Calculated properties

- triphylite (lithium iron(II) phosphate): revPBE+D3 (remark: D3 may have made this false; of the electrons alone, at long wavelengths) refractive index 1.92, birefringence 0.115; vs experiment: refractive index 1.7 (triphylite, at 589 nm, greatest principal value), size of the birefringence 0.007 (triphylite, at 589 nm)
- orthorhombic indium monoiodide (InI) (space group Cmcm, #63): DFT (PBE) (remark: of the electrons alone, at long wavelengths) refractive index 2.89, birefringence 0.150
- rutile tin(IV) oxide, on the r2SCAN structure: r²SCAN with independent particles and HSE06's gap, at 589 nm refractive index 1.98, birefringence 0.0736; vs experiment: refractive index 2 (mean index), size of the birefringence 0.096 (cassiterite (tetragonal))
- wolframite-type magnesium molybdate (space group P2/c, #13): r²SCANh (remark: of the electrons alone, at long wavelengths) refractive index 2.07, birefringence 0.238; vs experiment: MgMoO4 (C2/m): refractive index 1.83 (powder, at 589 nm, middle principal value, grain immersion in white light)
- bixbyite diindium trioxide: hybrid DFT (HSE06) (remark: of the electrons alone, at long wavelengths) refractive index 2.01, birefringence 0.000; vs experiment: refractive index 2.1
- NaCl-type barium monoselenide, on the r2SCAN+rVV10 structure: r²SCAN+rVV10 with independent particles and G0W0's gap, at 589 nm refractive index 2.18, birefringence 0.000; vs experiment: refractive index 2.268 (B1, at 589 nm)
- hexagonal Cs2W3O9(TeO3) (space group P6_3, #173): BLYP (remark: of the electrons alone, at long wavelengths) refractive index 2.03, birefringence 0.205
- orthorhombic dysprosium ferrite: DFT (PBEsol) (remark: of the electrons alone, at long wavelengths) refractive index 3.91, birefringence 0.406; vs experiment: size of the birefringence 0.034 (orthorhombic perovskite, at 633 nm)
- 1T-zirconium disulphide: DFT (PBEsol) (remark: of the electrons alone, at long wavelengths) refractive index 3.15, birefringence 1.03; vs experiment: refractive index 3.14 (at 589 nm, middle principal value)
- hedenbergite (CaFeSi2O6), on the r2SCAN+U structure: hybrid DFT (HSE06) (remark: on the structure from r²SCAN+U, of the electrons alone, at long wavelengths) refractive index 1.73, birefringence 0.0289; vs experiment: refractive index 1.758 (powder, white light), size of the birefringence 0.027 (hedenbergite, at 589 nm)
- X2-yttrium oxyorthosilicate: PBE0 (remark: of the electrons alone, at long wavelengths) refractive index 1.77, birefringence 0.0215; vs experiment: refractive index 1.8 (at 420 nm, at emission peak wavelength)
- rhombohedral neodymium aluminum oxide: r²SCAN0 (remark: of the electrons alone, at long wavelengths) refractive index 1.97, birefringence 0.0243